rhombohedral Zn5CdSe6 (space group R3, No. 146); CAM-B3LYP; calculated bandgap: 4.70 eV [lab value: Zn5CdSe6 (alloy, F-43m): band gap = 2.43 eV (295 K, free-exciton photoluminescence)]
orthorhombic ZrHfPb2O6 (space group Amm2, No. 38), superlattice with a 2 + 2 repeat; r2SCAN meta-GGA; conduction-band effective mass: 0.35 m_0
La2Rh4Si4ON (space group P4/nmm), 2 + 2 superlattice; r2SCAN meta-GGA; formation energy from the elements: -1.43 eV per atom
tetragonal ScYN2 (space group P4/nmm, No. 129), superlattice with a 2 + 2 repeat; PET-OMat-S (machine-learned potential); VRH shear modulus G: 127.7 GPa; isotropic Young's modulus in the Voigt–Reuss–Hill (VRH) scheme: 305.3 GPa; Hill-averaged Poisson ratio: 0.195; isotropic aggregate V_P: 8.150 km/s; isotropic aggregate V_S: 5.015 km/s; Θ_D (elastic): 696.5 K
quaternary Heusler GaCoFeMn (space group F-43m, No. 216), superlattice with a 1 + 1 repeat; r2SCAN meta-GGA; density of states within about 0.4 eV of the Fermi energy: 1.017 states/eV per atom; degree of spin polarisation around E_F: -50.59 %; maximum site-projected spin moment: 3.014 μB
tetragonal VGa2PO8 (space group P-4, No. 81), superlattice with a 1 + 1 repeat; r2SCAN meta-GGA (remark: doubtful); conduction-band effective mass: 3.15 m_0
tetragonal Cu2Zr8AsP (space group P422, No. 89), superlattice with a 1 + 1 repeat; r2SCAN meta-GGA; formation energy from the elements: -0.58 eV per atom
zinc blende SiGe; DFT (PBEsol); VRH shear modulus G: 57.52 GPa; isotropic Young's modulus in the Voigt–Reuss–Hill (VRH) scheme: 139.7 GPa; elastic stiffness coefficient c11: 138.7 GPa; elastic stiffness coefficient c12: 52.78 GPa; elastic stiffness coefficient c44: 69.94 GPa; Hill-averaged Poisson ratio: 0.214